DFT results

We ran r2SCAN on Al₃NPAs (P3m1) (+0.5% biaxial strain in the (11-20) plane) and found that its cell length a is 3.671 Å, its c lattice constant is 9.123 Å, its D_calc is 3.147 g/cm3, its ⟨dNN⟩ is 2.147 Å, its distance from phosphorus to the closest atom in its first coordination shell is 2.297 Å and its first-shell P bond distance (max.) is 2.353 Å.
We ran r2SCAN on ZnNbF6 (P312) (at 10 GPa) and found that its cell length a is 4.691 Å, its c lattice constant is 4.709 Å, its D_calc is 5.038 g/cm3, its ⟨dNN⟩ is 1.964 Å, its distance from niobium to the closest atom in its first coordination shell is 1.963 Å and its first-shell Nb bond distance (max.) is 1.963 Å.
When HfTa₃C₂N₂ (P3m1) is calculated with r2SCAN, the cell length a is 3.082 Å, the c lattice constant is 11.26 Å, the D_calc is 13.87 g/cm3 and the ⟨dNN⟩ is 2.255 Å.
When thortveitite-type scandium pyrogermanate (-1.5% biaxial strain in the (100) plane) is calculated with HSE06, the cell length a is 6.624 Å, the lattice parameter b is 8.589 Å, the c lattice constant is 4.849 Å, the D_calc is 4.275 g/cm3, the ⟨dNN⟩ is 1.798 Å and the distance from germanium to the closest atom in its first coordination shell is 1.720 Å.
We ran r2SCAN on MgZnO₂ (P4/mmm) (-1% uniaxial strain along [110]) and found that its cell length a is 2.991 Å, its c lattice constant is 4.248 Å, its D_calc is 5.319 g/cm3, its ⟨dNN⟩ is 2.101 Å, its distance from oxygen to the closest atom in its first coordination shell is 2.101 Å and its first-shell O bond distance (max.) is 2.129 Å.
When BaPtZn (P6₃/mmc) (+2% uniaxial strain along [11-20]) is calculated with r2SCAN, the cell length a is 4.417 Å, the c lattice constant is 9.151 Å, the D_calc is 8.414 g/cm3, the ⟨dNN⟩ is 2.835 Å, the distance from platinum to the closest atom in its first coordination shell is 2.564 Å and the first-shell Pt bond distance (max.) is 2.574 Å.
We ran HSE06 on In₂GaAlP₃Sb (Cm) (+2% biaxial strain in the (001) plane) and found that its cell length a is 8.456 Å, its lattice parameter b is 8.382 Å, its c lattice constant is 5.754 Å, its D_calc is 4.406 g/cm3, its ⟨dNN⟩ is 2.492 Å and its distance from aluminum to the closest atom in its first coordination shell is 2.427 Å.
We ran r2SCAN on MgZn4S4Se (Imm2) and found that its cell length a is 3.886 Å, its lattice parameter b is 3.887 Å, its c lattice constant is 27.52 Å, its D_calc is 3.939 g/cm3 and its ⟨dNN⟩ is 2.365 Å.
We ran r2SCAN on Mg5S4Te (I-4m2) (+2% biaxial strain in the (001) plane) and found that its cell length a is 4.223 Å, its c lattice constant is 27.80 Å, its D_calc is 2.527 g/cm3, its ⟨dNN⟩ is 2.506 Å, its distance from sulfur to the closest atom in its first coordination shell is 2.474 Å and its first-shell S bond distance (max.) is 2.491 Å.
We ran r2SCAN on post-perovskite magnesium metagermanate (Cmcm) (-1% biaxial strain in the (010) plane) and found that its cell length a is 2.781 Å, its lattice parameter b is 9.381 Å, its c lattice constant is 6.861 Å, its D_calc is 5.377 g/cm3, its ⟨dNN⟩ is 1.921 Å and its distance from germanium to the closest atom in its first coordination shell is 1.886 Å. Measurements on unstrained MgGeO3 (ilmenite, R-3) find a density of 4.97 g/cm³.
We ran r2SCAN on Ti3Cu4 (I4/mmm) (+1% uniaxial strain along [001]) and found that its cell length a is 3.104 Å, its c lattice constant is 19.97 Å, its D_calc is 6.866 g/cm3, its ⟨dNN⟩ is 2.573 Å, its distance from copper to the closest atom in its first coordination shell is 2.533 Å and its first-shell Cu bond distance (max.) is 3.104 Å. When unstrained Ti3Cu4 (tetragonal, I4/mmm) is measured, a = 3.13, c = 19.94 Å.
When wurtzite boron nitride (+1.2% uniaxial strain along [1-100]) is calculated with r2SCAN, the cell length a is 2.568 Å, the c lattice constant is 4.209 Å, the D_calc is 3.451 g/cm3, the ⟨dNN⟩ is 1.565 Å, the distance from boron to the closest atom in its first coordination shell is 1.565 Å and the first-shell B bond distance (max.) is 1.577 Å. In experiments on unstrained BN (wurtzite, P63mc), a = 2.555, c = 4.21 Å (298 K) and the density is 3.48 g/cm³ (300 K).
We ran r2SCAN on Zr₄CN (Cmmm) (-2% biaxial strain in the (010) plane) and found that its cell length a is 7.547 Å, its lattice parameter b is 7.823 Å, its c lattice constant is 3.289 Å, its D_calc is 6.686 g/cm3, its ⟨dNN⟩ is 2.260 Å and its distance from zirconium to the closest atom in its first coordination shell is 2.239 Å.
We ran PBEsol on NaMg₂AlTe₄ (I4̄2m) (at 1.5 GPa) and found that its cell length a is 6.873 Å, its c lattice constant is 10.67 Å, its D_calc is 4.013 g/cm3, its ⟨dNN⟩ is 2.681 Å and its Na-site bond length averaged over the 4 nearest neighbours is 2.995 Å.
When In3GaAs4 (Pmm2) is calculated with r2SCAN, the cell length a is 4.236 Å, the lattice parameter b is 8.491 Å, the c lattice constant is 5.998 Å, the D_calc is 5.495 g/cm3 and the ⟨dNN⟩ is 2.552 Å.
We ran r2SCAN on CsCuSe (Cmcm) (-2.4% uniaxial strain along [100]) and found that its cell length a is 5.404 Å, its lattice parameter b is 15.58 Å, its c lattice constant is 5.178 Å, its D_calc is 4.197 g/cm3, its ⟨dNN⟩ is 2.737 Å and its distance from selenium to the closest atom in its first coordination shell is 2.268 Å.
When LuScV₂O₈ (I4̄m2) is calculated with HSE06, the cell length a is 6.916 Å, the c lattice constant is 6.142 Å, the D_calc is 5.084 g/cm3 and the ⟨dNN⟩ is 1.778 Å.
When GeSi₃ (Pmma) (+2% uniaxial strain along [100]) is calculated with r2SCAN, the cell length a is 3.963 Å, the lattice parameter b is 3.885 Å, the c lattice constant is 10.89 Å, the D_calc is 3.107 g/cm3, the ⟨dNN⟩ is 2.376 Å and the distance from silicon to the closest atom in its first coordination shell is 2.367 Å.
When Mg₃ZnO₄ (C2/m) (-0.8% biaxial strain in the (010) plane) is calculated with r2SCAN, the cell length a is 9.804 Å, the lattice parameter b is 2.996 Å, the c lattice constant is 5.121 Å, the D_calc is 4.536 g/cm3, the ⟨dNN⟩ is 2.084 Å and the distance from oxygen to the closest atom in its first coordination shell is 2.077 Å.
We ran r2SCAN on HgGa₄P₄Te (R3m) (-3.6% biaxial strain in the (0001) plane) and found that its cell length a is 3.803 Å, its c lattice constant is 51.39 Å, its D_calc is 5.659 g/cm3, its ⟨dNN⟩ is 2.375 Å, its distance from gallium to the closest atom in its first coordination shell is 2.334 Å and its first-shell Ga bond distance (max.) is 2.625 Å.
When SrCaLa4In2N2 (I4/mmm) is calculated with r2SCAN, the cell length a is 7.259 Å, the c lattice constant is 10.21 Å, the D_calc is 5.809 g/cm3, the ⟨dNN⟩ is 2.757 Å, the distance from calcium to the closest atom in its first coordination shell is 2.479 Å and the first-shell Ca bond distance (max.) is 2.479 Å.
We ran r2SCAN on orthorhombic tantalum(V) nitride and found that its cell length a is 3.872 Å, its lattice parameter b is 10.26 Å, its c lattice constant is 10.30 Å, its D_calc is 9.950 g/cm3, its ⟨dNN⟩ is 1.994 Å and its distance from nitrogen to the closest atom in its first coordination shell is 1.947 Å. As measured, it has a = 3.886, b = 10.212, c = 10.262 Å (diffraction, on the paper's own axes) and a density of 9.85 g/cm³.
We ran r2SCAN on In₃SeS (P2/m) and found that its cell length a is 6.979 Å, its lattice parameter b is 3.995 Å, its c lattice constant is 9.615 Å, its D_calc is 5.822 g/cm3, its ⟨dNN⟩ is 2.799 Å and its β (conventional cell) is 104.3 deg.
When dicobalt germanide (Fm3̄m) is calculated with PBEsol, the cell length a is 5.349 Å, the D_calc is 8.268 g/cm3, the ⟨dNN⟩ is 2.316 Å and the average distance d_avg from Ge to the 8 nearest atoms is 2.316 Å. When Co2Ge (hexagonal, P63/mmc) is measured, the density is 8.91 g/cm³ (theoretical).
When HfZr₂S₂Se₄ (P3m1) is calculated with r2SCAN+D3(BJ), the cell length a is 3.734 Å, the c lattice constant is 18.23 Å, the D_calc is 5.587 g/cm3, the ⟨dNN⟩ is 2.625 Å, the distance from zirconium to the closest atom in its first coordination shell is 2.562 Å and the first-shell Zr bond distance (max.) is 2.693 Å.
When Pb₄Se₃S (Cm) is calculated with PBEsol (remark: doubtful), the cell length a is 15.35 Å and the β (conventional cell) is 127.2 deg.
We ran r2SCAN on HfTi2C2N (P3m1) and found that its cell length a is 3.123 Å, its c lattice constant is 7.613 Å, its D_calc is 8.062 g/cm3 and its ⟨dNN⟩ is 2.186 Å.
We ran r2SCAN on Ge4Si3C (Pm) (-1.2% biaxial strain in the (100) plane) and found that its cell length a is 6.516 Å, its lattice parameter b is 3.687 Å, its c lattice constant is 6.446 Å, its D_calc is 4.386 g/cm3, its ⟨dNN⟩ is 2.181 Å and its distance from silicon to the closest atom in its first coordination shell is 1.989 Å.
We ran HSE06+D3 on methane (C2/c) (at 4 GPa) and found that its cell length a is 6.533 Å, its lattice parameter b is 3.473 Å, its c lattice constant is 6.554 Å, its D_calc is 0.831 g/cm3, its ⟨dNN⟩ is 1.084 Å and its distance from hydrogen to the closest atom in its first coordination shell is 1.083 Å.
When Hf₂MoPd (Fm3̄m) is calculated with r2SCAN, the cell length a is 6.584 Å, the D_calc is 13.02 g/cm3 and the ⟨dNN⟩ is 2.851 Å.
When NbMo3 (Immm) (at 8 GPa) is calculated with r2SCAN, the cell length a is 3.151 Å, the lattice parameter b is 4.457 Å, the c lattice constant is 8.926 Å, the D_calc is 10.09 g/cm3, the ⟨dNN⟩ is 2.715 Å and the Mo-site bond length averaged over the 8 nearest neighbours is 2.727 Å.
When Na₂LiRhCl₆ (R3) (+0.8% uniaxial strain along [0001]) is calculated with r2SCAN, the cell length a is 6.431 Å, the c lattice constant is 19.91 Å, the D_calc is 2.574 g/cm3, the ⟨dNN⟩ is 2.459 Å, the distance from chlorine to the closest atom in its first coordination shell is 2.367 Å and the first-shell Cl bond distance (max.) is 2.840 Å.